Computed values

According to r2SCAN, CsTiCl3 [P63/mmc] has a density of states within about 0.2 eV of the Fermi energy of 0.465 states/eV per atom and a spin polarisation in the vicinity of the Fermi level of 99.97 %.
According to r2SCAN, Zr2InS3 [P-3m1] has a density of states within about 0.2 eV of the Fermi energy of 0.452 states/eV per atom.
According to r2SCAN, NiAs-type PtBi [P63/mmc] has a density of states within about 0.2 eV of the Fermi energy of 0.452 states/eV per atom and an average Fermi velocity of 9.196 10⁵ m/s.
At the r2SCAN level, rock-salt VC [Fm-3m] shows a density of states within about 0.2 eV of the Fermi energy of 0.543 states/eV per atom and an average Fermi velocity of 4.874 10⁵ m/s.
According to r²SCAN+D3(BJ), InAlNSb [P3m1] has a density of states within about 0.2 eV of the Fermi energy of 0.189 states/eV per atom.
According to r2SCAN, ZrNbN2 [P-6m2] (+4.5% uniaxial strain along [11-20]) has a density of states within about 0.2 eV of the Fermi energy of 0.426 states/eV per atom, an average Fermi velocity of 4.205 10⁵ m/s, a strain energy E_s of 30.29 meV per atom and a longitudinal stress in uniaxial tension (+) or compression (−) of 18.44 GPa.
At the LDA level, TaVS2Se2 [P3m1] (on the lattice of TaMoS2Se2) shows a density of states within about 0.2 eV of the Fermi energy of 0.751 states/eV per atom, a spin polarisation in the vicinity of the Fermi level of -15.99 % and a maximum local spin moment of 0.645 μB.
According to PBE+D3(BJ), WReS2Se2 [P3m1] has a density of states within about 0.2 eV of the Fermi energy of 0.487 states/eV per atom.
At the TPSS level, CoSi [P63/mmc] shows a density of states within about 0.2 eV of the Fermi energy of 0.488 states/eV per atom and an average Fermi velocity of 5.538 10⁵ m/s.
At the r2SCAN level, RbBi2 [Fd-3m] (on the lattice of CsBi2) (remark: doubtful: the k-mesh, or the interpolation on it, may be too coarse) shows a density of states within about 0.2 eV of the Fermi energy of 0.645 states/eV per atom.
According to revPBE, Sn2GeC [P-4m2] (remark: doubtful) has a density of states within about 0.2 eV of the Fermi energy of 0.124 states/eV per atom.
According to PBE, PtCoNi2Si2 [P3m1] (on the lattice of PtPdNi2Si2) has a density of states within about 0.2 eV of the Fermi energy of 0.558 states/eV per atom.
According to PBE, TaCu [R-3m] has a density of states within about 0.2 eV of the Fermi energy of 0.770 states/eV per atom, an average Fermi velocity of 5.314 10⁵ m/s and a ΔE (vs. P63/mmc phase) of -340.8 meV per atom.
According to PBE, TiCo2Al [P4/mmm] (-4.5% uniaxial strain along [001]) has a density of states within about 0.2 eV of the Fermi energy of 0.547 states/eV per atom, an average Fermi velocity of 2.948 10⁵ m/s, a spin polarisation in the vicinity of the Fermi level of 18.78 % and a maximum local spin moment of 0.492 μB. Experimentally, unstrained TiCo2Al (Fm-3m) has an ordered moment of 0.35 μB (for Co).
According to PBEsol, TaVN2 [Pmm2] (remark: doubtful) has a density of states within about 0.2 eV of the Fermi energy of 0.097 states/eV per atom.
At the AM05 level, ZrTaSiGe [Pmm2] (at 8 GPa) shows a density of states within about 0.2 eV of the Fermi energy of 0.430 states/eV per atom.
At the LDA level, ordered VS0.5Se1.5 [P3m1] (+1% biaxial strain in the (0001) plane) shows a density of states within about 0.2 eV of the Fermi energy of 0.711 states/eV per atom, a spin polarisation in the vicinity of the Fermi level of -20.36 %, a maximum local spin moment of 0.697 μB and an average of the two in-plane principal stresses (tension taken as positive) of 1.852 GPa.
According to PBE, Ti3Ni3Al2 [Pm] (+2% uniaxial strain along [001]) has a density of states within about 0.2 eV of the Fermi energy of 0.881 states/eV per atom.
According to WC, PbZnSTe [P4/mmm] (at 0.5 GPa) has a density of states within about 0.2 eV of the Fermi energy of 0.365 states/eV per atom and an average Fermi velocity of 5.389 10⁵ m/s.
At the PBEsol level, AuSbO2 [R-3m] (remark: doubtful) shows a density of states within about 0.2 eV of the Fermi energy of 0.078 states/eV per atom.
At the r²SCAN+rVV10 level, EuSnN2 [P3m1] (remark: doubtful) shows a density of states within about 0.2 eV of the Fermi energy of 0.658 states/eV per atom and a spin polarisation in the vicinity of the Fermi level of 83.90 %.
According to PW91, PtPdTi2Ge4 [Pm] (on the lattice of PtPdNi2Ge4) has a density of states within about 0.2 eV of the Fermi energy of 0.436 states/eV per atom.
According to LDA, SnMoS4 [P3m1] has a density of states within about 0.2 eV of the Fermi energy of 0.226 states/eV per atom.
At the PBE level, AuLi4 [R-3m] shows a density of states within about 0.2 eV of the Fermi energy of 0.387 states/eV per atom.